Calculated properties

Task: estimate the GGA-PBEsol result for RhRu5 in P-6m2.
Answer: ρ(300 K) 8.0 micro-ohm cm

Q: What does GGA-PBEsol give for In2Ni in I4/mcm (on the lattice of Zr2Ni)?
A: The ρ(300 K) is 8.5 micro-ohm cm.

Q: What does r²SCAN give for tetragonal Ag1 Al1 Cu1 Ta1 in No. 99?
A: The ρ(300 K) is 10.8 micro-ohm cm.

Task: estimate the r²SCAN result for trigonal C2 Nb1 Ti1 in No. 164.
Answer: ρ(300 K) 49.5 micro-ohm cm

Task: estimate the GGA-PBEsol result for cubic Li1 Lu1 in No. 221.
Answer: ρ(300 K) 29.1 micro-ohm cm

Task: estimate the r²SCAN result for 4H hexagonal Ag (relaxed from P63/mmc).
Answer: ρ(300 K) 2.0 micro-ohm cm
Measurements on Ag (Fm-3m) find a resistivity of 1.59 μΩ cm (DC).

Q: What does GGA-PBEsol give for monoclinic Na in No. 12?
A: The ρ(300 K) is 3.6 micro-ohm cm.
As measured, Na (Im-3m) has a resistivity of 4.29 μΩ cm.

Task: estimate the GGA-PBEsol result for orthorhombic Ag1 Pt1 W2 in No. 25.
Answer: ρ(300 K) 20.7 micro-ohm cm

Q: What does r²SCAN give for D022 TaAl3 (remark: doubtful)?
A: The ρ(300 K) is 23.0 micro-ohm cm.
Experimentally, it has a resistivity of 141.9 μΩ cm.

Task: estimate the GGA-PBEsol result for TaSb2 in I4/mcm.
Answer: ρ(300 K) 35.3 micro-ohm cm

Task: estimate the GGA-PBEsol result for rhombohedral Ta2 W3 in No. 166.
Answer: ρ(300 K) 4.9 micro-ohm cm
Experiment gives Ta0.4W0.6 (alloy, Im-3m) a resistivity of 22.5 μΩ cm (polycrystal, powder metallurgy, read from smoothed curve).

Q: What does r²SCAN give for AlB2-type TiB2 (+1% biaxial strain parallel to (0001))?
A: The ρ(300 K) is 7.5 micro-ohm cm.
As measured, unstrained TiB2 (P6/mmm) has a resistivity of 6.4 μΩ cm (single crystal, 298 K).

Q: What does r²SCAN give for A15 V3Pt (remark: doubtful)?
A: The ρ(300 K) is 170.8 micro-ohm cm.

Q: What does GGA-PBEsol give for hcp Re in No. 194 (-1.2% biaxial strain parallel to (0001))?
A: The ρ(300 K) is 10.7 micro-ohm cm.
In experiments on unstrained Re (P63/mmc), the resistivity is 17.2 μΩ cm (polycrystal, 273 K, handbook value).

Q: What does r²SCAN give for B2 YZn in No. 221 (+3% strain along the [001] axis, no transverse cell relaxation)?
A: The ρ(300 K) is 40.3 micro-ohm cm.
In the lab, unstrained YZn (β' (ordered beta-brass type), Pm-3m) shows a resistivity of 30 μΩ cm (single crystal, 298 K, approximate value).

Q: What does GGA-PBEsol give for SnB3 in R-3m?
A: The ρ(300 K) is 13.8 micro-ohm cm.

Task: estimate the GGA-PBEsol result for tetragonal B2 C1 Ni2 Y1 in No. 139 (biaxially strained by -3% in the (001) plane, cell otherwise fixed).
Answer: ρ(300 K) 28.0 micro-ohm cm
In the lab, unstrained B2 C1 Ni2 Y1 (I4/mmm) shows a resistivity of 50 μΩ cm (polycrystal, 300 K, four-probe).

Q: What does GGA-PBEsol give for tetragonal C4 Nb2 Ta1 Ti1 in No. 123?
A: The ρ(300 K) is 15.9 micro-ohm cm.

Q: What does r²SCAN give for B2 MgLa in No. 221?
A: The ρ(300 K) is 61.3 micro-ohm cm.

Q: What does GGA-PBEsol give for CrB-type CaSi?
A: The ρ(300 K) is 32.1 micro-ohm cm.
When CaSi (Cmcm) is measured, the resistivity is 61.8 μΩ cm (CrB type, 300 K, four-point van der Pauw).

Q: What does GGA-PBEsol give for D022-TiGa3 in No. 139 (+0.5% biaxial strain parallel to (001))?
A: The ρ(300 K) is 12.4 micro-ohm cm.

Task: estimate the GGA-PBEsol result for cubic Cu3 Pt1 in No. 221 (pressurized to 12 GPa) (remark: doubtful).
Answer: ρ(300 K) 3.1 micro-ohm cm
Experiment gives Cu3 Pt1 (ordered L1_2, Pm-3m) at ambient pressure a resistivity of 2.7 μΩ cm (298 K, phonon part only, residual resistivity subtracted).

Task: estimate the GGA-PBEsol result for B2 CoAl in No. 221 (+1.5% biaxial strain parallel to (111)).
Answer: ρ(300 K) 4.1 micro-ohm cm
When unstrained CoAl (Pm-3m) is measured, the resistivity is 16.6 μΩ cm.

Task: estimate the GGA-PBEsol result for L12 ScPt3 in No. 221 (under uniaxial strain of +1.5% in the [001] direction).
Answer: ρ(300 K) 15.6 micro-ohm cm

Q: What does r²SCAN give for fluorite-type TiH2 (-3% biaxial strain parallel to (001))?
A: The ρ(300 K) is 21.1 micro-ohm cm.
In the lab, unstrained TiH2 (Fm-3m) shows a resistivity of 71 μΩ cm (polycrystal, 298 K, AC impedance at 10 Hz).

Task: estimate the GGA-PBEsol result for Hf2WCN2 in P3m1.
Answer: ρ(300 K) 47.1 micro-ohm cm

Q: What does GGA-PBEsol give for B2 ScAg in No. 221 (pressurized to 7.5 GPa)?
A: The ρ(300 K) is 20.7 micro-ohm cm.

Q: What does r²SCAN give for Ir (under uniaxial strain of +1.2% in the [001] direction)?
A: The ρ(300 K) is 4.9 micro-ohm cm.
Experimentally, unstrained Ir (Fm-3m) has a resistivity of 5.3 μΩ cm (293 K).

Task: estimate the GGA-PBEsol result for Ni3Si in Pm-3m (-0.8% uniaxial strain along [110]) (remark: doubtful).
Answer: ρ(300 K) 34.9 micro-ohm cm
In the lab, unstrained Ni3Si (Pm-3m) shows a resistivity of 93 μΩ cm (293 K).

Q: What does r²SCAN give for β-brass (CuZn) in No. 221?
A: The ρ(300 K) is 4.0 micro-ohm cm.
Experimentally, it has a resistivity of 4 μΩ cm (β, 298 K, ordered, approximate, read from composition curve).

Q: What does r²SCAN give for hexagonal ReB2 (+1% strain along the [0001] axis, no transverse cell relaxation)?
A: The ρ(300 K) is 6.4 micro-ohm cm.

Task: estimate the r²SCAN result for Al (under uniaxial strain of +1% in the [110] direction).
Answer: ρ(300 K) 2.2 micro-ohm cm
Measurements on unstrained Al (Fm-3m) find a resistivity of 2.7 μΩ cm.